First-principles data

KHF2 (Pa-3)
functional: r²SCAN+rVV10
bulk modulus (K): 26 GPa
G: 5 GPa
tensile modulus: 15 GPa
measured: KHF2 (I4/mcm): bulk modulus = 25.1 GPa (powder)

I2 K4 Te1 (P3̄m1)
functional: r²SCAN+rVV10
density: 2.58 g/cc
formation energy with respect to competing phases: 125 meV atom⁻¹
cohesive energy of the solid: 2.66 eV/atom